DFT results

ordered In0.5Al0.5N in R3m, uniaxial strain ∥ [0001]: -0.8% by revTPSS => theoretical lowest direct bandgap 0.403 eV [expt.: In0.5Al0.5N (alloy, wurtzite, P63mc): optical gap 2.56 eV (film, sputtered on sapphire, degenerate n-type 10^20-10^21 cm-3, Burstein-Moss shifted)]
B4N3Sb in C2/m by r2SCAN+SOC (remark: doubtful) => density of states within about 0.4 eV of the Fermi energy 0.099 states/eV per atom
WS2 (tungsten(IV) sulfide) in P63/mmc, P = 3 GPa by vdW-DF => theoretical lowest direct bandgap 1.708 eV [expt.: WS2 (P63/mmc) at ambient pressure: smallest direct gap 1.97 eV (spectroscopic ellipsometry)]
Ta4CN3 in Pm-3m by SevenNet-l3i5 (machine-learned potential) (remark: without LO-TO splitting) => highest phonon wavenumber at q = 0 (without LO–TO splitting) 541 cm⁻¹
VLiI2F in P2/m by PBEsol => conduction-band effective mass 1.20 m0
ordered BeSe0.75S0.25 in P-43m by PBE => theoretical lowest direct bandgap 2.595 eV
InGaAlSb3 in P3m1 by MS2 (remark: doubtful: the gap is so narrow that the bands may be crossed or inverted) => theoretical energy band gap 0.1 eV
HfTeO4 in Cmmm by PBE => a 7.031 angstrom, b-axis lattice constant 7.064 angstrom, c 3.307 angstrom, crystal density 7.483 g cm⁻³, mean nearest-neighbour distance 2.116 angstrom
B2 ZrRu in Pm-3m by r2SCAN => volume 17 Å^3/atom [expt.: volume 17.16 Å³/atom (diffraction)]
NaMoSO in R3m, +2% biaxial strain parallel to (0001) by PBEsol => density of states within about 0.2 eV of the Fermi energy 0.424 states/eV per atom, average electron speed at the Fermi level 4.436 10⁵ m/s, strain-induced change in total energy 7.082 meV atom⁻¹, mean biaxial stress (tension positive) 4.166 GPa
CuYS2 in I-42d by PBE => elastic stiffness constant C33 82.83 GPa, elastic stiffness constant C44 11.70 GPa, ν_H 0.432, longitudinal sound velocity v_l (polycrystalline) 4.317 km s⁻¹, S-wave velocity of the polycrystalline material 1.498 km s⁻¹, elastic Debye temperature θ_D 177.0 K
ordered Ta0.5Nb0.5N in Pmmn by SevenNet-l3i5 (machine-learned potential) => ΔH_f -0.9 eV/atom
ordered Sr0.5Ca0.5Zr0.5Ti0.5O3 in F-43m by PET-OMat-S (machine-learned potential) => volume 13 Å^3/atom
h-MgO in P63/mmc by PET-OMat-S (machine-learned potential) => minimum optical phonon frequency ω_min at the Γ point (imaginary modes negative) 284.5 cm⁻¹
In2PI in P-6m2, P = 1 GPa by LDA => theoretical energy band gap 0.2 eV
Sc2In2GaN5 in Cm by PBE => hole conductivity effective mass (directional harmonic mean) 0.481 m0
Li2Ni2TeO6 in C2/m by PBE+U => magnetic moment 0.0 μB/atom
HfWCSi in R3m by PBEsol => a 3.191 angstrom, c 19.03 angstrom, crystal density 11.94 g cm⁻³, mean nearest-neighbour distance 2.278 angstrom, smallest first-neighbour distance of silicon 2.611 angstrom, maximum first-shell bond length around silicon 2.836 angstrom
ordered AlSb0.5As0.5 in Ima2 by PET-OMAD-S+D3(BJ) (machine-learned potential) => bulk modulus B_0 62 GPa
WCrO6 in P6/mmm by PET-OMat-S (machine-learned potential) => bulk modulus B_0 114 GPa
trigonal tellurium in P3221, +0.8% biaxial strain parallel to (0001) by r2SCAN+D3(BJ) => volume 35 Å^3/atom [expt.: unstrained Te (P3121): volume 33.99 Å³/atom (diffraction)]
KYZr2O6 in Amm2 by MACE-MPA-0+D3(BJ) (machine-learned potential) => ΔH_f -3.3 eV/atom
HfSiO4 (hafnium(IV) silicate) in P2 by PBEsol => volume 19 Å^3/atom [expt.: HfSiO4 (I41/amd): volume 10.73 Å³/atom (diffraction)]
YLuAl2O6 in I-42m by PBE (remark: doubtful: it includes the strain energy of another functional's geometry) => ΔH_f -3.2 eV/atom